First-principles data

Crystal	Symmetry	System	Theory	Remark	Result	measured
tetragonal Au<sub>3</sub>Mn	I4/mmm, no. 139	(100) slab, 6.0 Å film	r2SCAN	-	total magnetic moment per atom 1.16 μB per atom	-
MgCu2SbS4	I-42m	Li substituting for Cu, 1 in 8	r2SCAN	-	lattice parameter a 5.585 angstrom; c-axis lattice parameter 11.01 angstrom; average bond length at the dopant site (4 nearest neighbors) 2.422 angstrom; change in cell volume per atom 0.801 %	-
Si8CGe7	Cm	neutral O interstitial, 32-atom cell, from the pure elements	r2SCAN	-	E<sub>f</sub> -0.11 eV	-
monoclinic IrPdSi<sub>2</sub>	P2<sub>1</sub>/m, no. 11	(110) slab, 8.8 Å film	r2SCAN	-	E<sub>surf</sub> 1.98 J m⁻²	-
hexagonal GeMn<sub>3</sub>Sc<sub>2</sub>	P6<sub>3</sub>/mmc, no. 194	(10-10) slab, 4.2 Å film	PBEsol+DMFT	-	largest local d moment surviving at long times in the paramagnet 3.425 μB; maximum short-time (τ = 0) d-shell moment 3.578 μB	-
rhombohedral F<sub>6</sub>MgV	R-3, no. 148	neutral Mg monovacancy (v<sub>Mg</sub>), 32-atom cell, from the pure elements	r2SCAN	doubtful: the run may have ended in a false, metastable or unconverged electronic or spin state	E<sub>f</sub> 7.61 eV	-
orthorhombic MgSiN2	Pna21	-	GW (G0W0 from r²SCAN)	-	calculated maximum bandgap in the neighbourhood of the Fermi energy 5.975 eV; calculated HOMO-LUMO energy gap ΔE<sub>HL</sub> 5.975 eV	band gap 5.6 eV (wurtzite-type superstructure, orthorhombic, powder, X-ray absorption and emission spectroscopy)
cubic AgInLaMg	F-43m, no. 216	(110) slab, 5.1 Å film	HSE06	-	density of states within about 0.2 eV of the Fermi energy 0.863 states/eV per atom	-
rhombohedral B<sub>2</sub>K<sub>2</sub>O<sub>6</sub>Zr	R-3m, no. 166	-	r2SCAN	-	lattice parameter a 5.297 angstrom; c-axis lattice parameter 17.45 angstrom	a = 5.283, c = 17.518 Å (diffraction structure determination)
tetragonal AlHf<sub>2</sub>Nb	P4/mmm, no. 123	neutral Nb on the Al site (Nb<sub>Al</sub>), 32-atom cell	r2SCAN	-	average outward displacement of the defect's nearest neighbors 0.031 angstrom; maximum atomic displacement in the host lattice 0.048 angstrom	-
tetragonal CoHfScZn	P4mm, no. 99	-	PBEsol	-	longitudinal wave speed c<sub>L</sub> in a polycrystal 4.510 km s⁻¹; polycrystalline transverse sound velocity 2.319 km s⁻¹; Debye temperature from elastic wave velocities 304.7 K	-
monoclinic Cl<sub>4</sub>HgTi<sub>2</sub>	C2/m, no. 12	-	MACE-MPA-0+D3(BJ) (machine-learned potential)	-	bulk modulus B<sub>0</sub> 15 GPa	-